DFT results

crystal  symmetry  system  functional  remark  calculated band gap [eV]  observed
tetragonal Ta3Cu2  I4/mmm  P = 4 GPa  hybrid DFT (HSE06)  -  0.0  -
rhombohedral NiAl4  R-3m  -  hybrid DFT (HSE06)  -  0.0  -
tetragonal Cu2CdTiS4  I-42m  -  r2SCAN50  -  4.6  -
tetragonal MgRhNi2C  P4/mmm  -  OFR2  -  0.0  -
wurtzite AlAs  P63mc  -  hybrid DFT (HSE06)  -  2.4  AlAs (phase not stated): band gap 2.24 eV (4 K)
hexagonal titanium (Ti)  P6/mmm  uniaxial strain ε = -0.75% along [0001]  SCAN  -  0.0  unstrained Ti (hexagonal): band gap 0 eV (a metal, no gap)
tetragonal Zn4SSe3  I-42m  uniaxial strain ε = +1% along [001]  WC  -  1.3  -
rhombohedral Sn7Se4Te3  R3m  -  HISS  -  0.0  -
orthorhombic antimony(III) oxyfluoride (SbOF)  Pna2_1  -  HSE06+D3(BJ)  -  4.7  -
Sc2GeSb  R-3m  on the lattice of Sc2SnSb  r2SCAN+rVV10  -  0.0  -
trigonal Hf2TiS2Se4  P-3m1  -  MS0  doubtful: the gap is so narrow that the bands may be crossed or inverted  0.1  -
tetragonal CaMn2Bi2  I4/mmm  P = 0.5 GPa  hybrid DFT (HSE06)  -  0.3  -
galena (PbS)  Fm-3m  +3% uniaxial strain along [110]  HSEsol  -  0.5  unstrained PbS (Fm-3m): band gap 0.4 eV (bulk)
monoclinic TlGaSSe  C2/m  uniaxial strain ε = +1.5% along [100]  hybrid DFT (HSE06)  -  1.0  -
tetragonal Mg4IrCu  I422  -  HISS  -  0.0  -
double perovskite strontium aluminum niobate  -  uniaxial strain ε = +1.6% along [110]  DD-PBE0  -  5.1  -
orthorhombic TiNbRu3Ag  Amm2  -  DFT-LDA  -  0.0  -
rhombohedral InAlS3  R3c  -  hybrid DFT (HSE06)  -  2.6  -
Cu2MgSiSe2Te2  C2  -  B3PW91  -  2.1  -
orthorhombic BeZnBr4  I222  -  PBEsol+D3(BJ)  -  4.0  -
hexagonal Ti3AsN  P6_3/mmc  -  DFT (PBEsol)  -  0.0  -
monoclinic GaAlS2Se  Cm  uniaxial strain ε = +2.4% along [010]  DD-PBE0  -  3.0  -
trigonal In2GaN3  P-3m1  +2% biaxial (0001) strain at constant perpendicular cell length  HSE06@PBE  -  0.9  -
cubic CaGeF6  Fm-3m  -  GLLB-SC  -  11.1  -
CsRb2Na3As2  R-3m  -  r2SCANh  -  0.9  -
orthorhombic Ti2Hf2CN3  Imm2  -  HSE12+SOC  -  0.0  -
SrMoF6  P312  -  mBJ  -  2.2  -
monoclinic lead metavanadate (PbV2O6)  C2/m  -  DD-r2SCANH+SOC  -  3.6  PbV2O6 (Pnma): band gap 2.6 eV
LaIrCo2  C2/m  -  PBEsol+DMFT  -  0.0  -
monoclinic Ag2Sb2O7  C2/m  -  DFT (PBEsol)  -  0.0  -
monoclinic GaAlB2P4  Pm  -  DFT (PBEsol)  -  0.3  -
orthorhombic MoRhAg  Imm2  -  hybrid DFT (HSE06)  -  0.0  -